formula & symmetry & method & cell volume per atom [Å^3/atom] & lab value \\
\hline
VO(PO4) & P4_2/mbc, No. 135 & r2SCAN meta-GGA & 12.8 & VO(PO4) (Pnma): volume 11.87 Å³/atom (diffraction) \\